Calculated properties

## monoclinic Eu₂YbTaO₆ [No. 12]
r2SCAN results
volume per atom: 13.8 Å³ per atom

## tetragonal Fr₂NiH₄ [No. 136]
r2SCAN results
volume per atom: 24.1 Å³ per atom

## orthorhombic DyAsO [No. 44]
r2SCAN results
volume per atom: 18.3 Å³ per atom

## trigonal copper indium selenide (CuInSe₂) [No. 156]
r²SCAN+rVV10 results
volume per atom: 24.2 Å³ per atom
measured: CuInSe2 (I-42d): volume = 24.26 Å³/atom (diffraction)

## tetragonal Zr₅Ru₄Cu [No. 123]
r2SCAN results
volume per atom: 17.3 Å³ per atom

## ThPu2F11 [Ibam]
r²SCAN+U results
volume per atom: 18.0 Å³ per atom

## Ca2Cu3AgGa4 [P-4m2]
r2SCAN results
volume per atom: 18.1 Å³ per atom

## Bi2NiTiO6 [R3]
r²SCAN+U results
volume per atom: 12.5 Å³ per atom